Simulation summary

NiAs-type baria (space group P6_3/mmc, no. 194), relaxed from P63/mmc
functional: AFQMC
cohesive energy: 5.079 eV/atom
observed: BaO (Fm-3m): cohesive energy = 983 kJ/mol (298 K, standard enthalpy of atomisation)

TiCr2 (space group Fd-3m)
functional: SCAN
density of states within about 0.2 eV of the Fermi level: 0.500 states/eV per atom

AgNi2Co (space group R-3m, no. 166)
functional: PBEsol
formation energy: 0.20 eV per atom

Sn2Pr2O5S2 (space group I4/mmm, no. 139), lattice parameters set to Pr2Ti2O5S2 values
functional: HISS
net magnetic moment: 0.36 μB per atom

AgZnPO4 (silver zinc phosphate) (space group I-4, no. 82), +1.6% equibiaxial strain in (001)
functional: r2SCAN
lowest optical phonon at the zone centre (negative if imaginary): 74.07 cm⁻¹
mean electronic relative permittivity: 2.908
long-wavelength refractive index (mean over directions): 1.705
birefringence (extraordinary less ordinary index): -0.022

Cd3MgS3Se (space group R3m)
functional: LDA
mean electron effective mass: 0.14 electron masses

Mg3CdS4 (space group Cmmm)
functional: HSEsol
calculated smallest direct gap: 2.599 eV

ZnCuNiSc (space group F-43m, no. 216)
functional: HSE06
formation energy: -0.33 eV per atom

Zr4TiGa (space group P4/mmm)
functional: HSE06
lowest optical phonon at the zone centre (negative if imaginary): 76.50 cm⁻¹

CuGePAs (space group R3m, no. 160)
functional: PET-OMat-S (machine-learned potential)
formation energy: -0.01 eV per atom

CsRbHOCl (space group P1)
functional: SCAN0
calculated band gap: 5.78 eV

In2Sr2O5 (space group C2/m, no. 12)
functional: HSE06
calculated band gap: 3.03 eV

Sr3SeTe2 (space group P-3m1, no. 164)
functional: MS0
hole mass (harmonic mean over directions): 0.451 m_e

MnCoCaGe2 (space group I-4m2, no. 119), +1.5% equibiaxial strain in (001)
functional: PET-OMat-S (machine-learned potential)
remark: without LO-TO splitting
highest zone-center phonon frequency: 274 cm⁻¹

Y2La4O9 (space group P-3m1, no. 164)
functional: r2SCAN
formation energy: -3.71 eV per atom

hcp elemental ruthenium (space group P6_3/mmc, no. 194), ε_[1-100] = +2%, uniaxial
functional: MS-PBEl
density of states within about 0.2 eV of the Fermi level: 0.770 states/eV per atom
mean Fermi velocity: 6.633 10⁵ m/s
energy relative to the unstrained cell: 8.527 meV/atom
uniaxial stress, positive in tension: 10.28 GPa

In2MgGeO6 (space group R-3, no. 148)
functional: HSE06
volume: 10.9 Å³ per atom

1T-HfS2 (space group P-3m1), -0.75% biaxial strain in the (0001) plane
functional: r2SCAN+D3(BJ)
calculated smallest direct gap: 2.222 eV

ZrRu2Si2 (space group I4/mmm)
functional: LAK
remark: doubtful: it includes the strain energy of another functional's geometry
formation energy: -0.83 eV per atom

Ga2Al5N7 (space group R3m)
functional: r2SCAN
lowest optical phonon at the zone centre (negative if imaginary): 87.11 cm⁻¹
mean lattice thermal conductivity at 300 K: 127.8 W/(m K)
lattice thermal conductivity across the c axis at 300 K: 160.9 W/(m K)
lattice thermal conductivity along the c axis at 300 K: 61.57 W/(m K)
mean lattice thermal conductivity at 300 K with a single isotope of each element: 135.1 W/(m K)

CrRbS2 (space group R3m, no. 160), +1% equibiaxial strain in (10-10)
functional: revTPSS
net magnetic moment: 0.75 μB per atom

SnPd2Li (space group Fm-3m, no. 225)
functional: HISS+SOC
volume: 15.5 Å³ per atom
observed: volume = 15.36 Å³/atom (diffraction)

Mg5VO6 (space group C2/m)
functional: PBEsol
elastic Debye temperature: 855.1 K

Nb2KCsO6 (space group R3m, no. 160)
functional: MACE-MPA-0 (machine-learned potential)
remark: doubtful: the cell is unstable against strain in DFT
elastic constant C11: 151.4 GPa
elastic constant C12: 54.51 GPa
elastic constant C13: 25.89 GPa
elastic constant C33: 169.4 GPa
elastic constant C44: 14.48 GPa

Ru2CaGeAs (space group I4mm, no. 107), +0.5% equibiaxial strain in (100)
functional: r2SCAN
volume: 18.1 Å³ per atom

moissanite-6H (carborundum)
functional: r2SCAN
static dielectric constant: 9.9
observed: static permittivity = 9.7 (6H)

Hf2WGa3 (space group R-3m)
functional: HSE06
bulk modulus: 158 GPa

PdTeO3 (space group P2_1/m, no. 11)
functional: r2SCAN+rVV10
volume: 15.1 Å³ per atom

ThNa2As2 (space group P-3m1, no. 164), +1.2% equibiaxial strain in (11-20)
functional: r2SCAN+SOC
energy relative to the unstrained cell: 2.117 meV/atom
mean in-plane stress, positive in tension: 1.051 GPa

Mg2SO (space group Cmmm, no. 65)
functional: HSE06
calculated smallest direct gap: 3.334 eV

AgCu3Al4 (space group Cmmm)
functional: PBEsol
density of states within about 0.2 eV of the Fermi level: 0.265 states/eV per atom

CaFe2I6 (space group C2/m), on the lattice of PbFe2I6
functional: HSE06
largest spin moment on one atom: 3.688 μB